Calculated properties

Crystal, Space group, Functional, Volume [Å^3/atom], experimental value
LiSrBr3, "Cmcm, orthorhombic", r2SCAN meta-GGA, 27.0, -
molybdic oxide (MoO3), "R3c, rhombohedral", r2SCAN meta-GGA, 13.5, MoO3 (Pnma): volume 12.69 Å³/atom (diffraction)
KP8, "P1, triclinic", r2SCAN+rVV10, 26.1, -
WTeO5, "P21, monoclinic", r2SCAN meta-GGA, 15.4, -
LuCoSi3, Cmmm, r2SCAN meta-GGA, 15.6, -
Li2(NH2)Br, "Pmmn, orthorhombic", HSE06+D3, 11.9, -
Ba2Rh3Pd, "R-3m, rhombohedral", DFT (PBEsol), 19.7, -
NaLiCdO2, "P3m1, trigonal", r2SCAN meta-GGA, 12.4, -